With HSE06+D3, we obtain for ScSCl in No. 160 a computed band gap of 3.80 eV. With SevenNet-0+D3(BJ) (machine-learned potential), we obtain for CsNa₂TaTeSe₃ in No. 8 (remark: doubtful: it relaxed to a cell whose proportions differ from the given one's by over 8%; without LO-TO splitting) a highest Γ-point phonon frequency of 270 cm^-1. Calculations on zirconium disulfide in No. 166 with DFT (LDA) yield a modulus of rigidity (Hill average) of 19.20 GPa, a modulus of elasticity (Hill average) of 50.03 GPa, an elastic stiffness c11 of 144.7 GPa, an elastic stiffness c12 of 31.35 GPa and an elastic stiffness c13 of 14.25 GPa. Calculations on LaHgGa in No. 194 with DFT (LDA) yield a mean atomic volume of 23.7 Å³ per atom. With SevenNet-0 (machine-learned potential), we obtain for BaNaSeF in No. 129 a compression modulus of 36 GPa. Calculations on CaCr₂S₄ in No. 10 (spins up-up-down) with rev-vdW-DF2+U+SOC yield a net magnetic moment μ of 0.29 μB/atom. Calculations on ordered TiSe₁.₂₅S₀.₇₅ in No. 6 with HSE06+D3(BJ) yield a mean atomic volume of 19.7 Å³ per atom. Calculations on NaTbS₂ in No. 166 with DFT-HSE06 yield a net magnetic moment μ of 1.50 μB/atom. With BEEF-vdW, we obtain for carbon diselenide in No. 64 a median of the optical transition energies of 3.342 eV. With LAK, we obtain for MoTlF₆ in No. 225 a density of states within about 0.2 eV of the Fermi energy of 1.038 states/eV per atom, a DOS spin polarization near EF of 100 % and a largest on-site spin moment of 0.907 μB. With DFT-PBEsol, we obtain for W₂IrRh₃Al₂ in No. 65 a mean atomic volume of 13.8 Å³ per atom. With DFT-r2SCAN, we obtain for MnCoF₆ in No. 148 a largest on-site spin moment of 2.768 μB. With DFT-r2SCAN, we obtain for Mn3Sn in P63/mmc (at 2 GPa) a density of states within about 0.2 eV of the Fermi energy of 0.763 states/eV per atom, a DOS spin polarization near EF of -50.18 % and a largest on-site spin moment of 3.761 μB. When Mn3Sn (P63/mmc) at ambient pressure is measured, the ordered moment is 3 μB (for Mn, by neutron diffraction). With DFT-r2SCAN, we obtain for Al₃NbO₇ in No. 62 a computed Eg (direct) of 3.001 eV. Calculations on CuAgZnBr₄ in No. 1 (P1 order with 67% unlike pairs) with DFT-r2SCAN yield a configurational energy (P222 ordering taken as zero) of 13.14 meV per atom. Calculations on CoLi₇ in No. 225 with DFT-HSE06 (remark: not the ground state) yield a net magnetic moment μ of 0.24 μB/atom.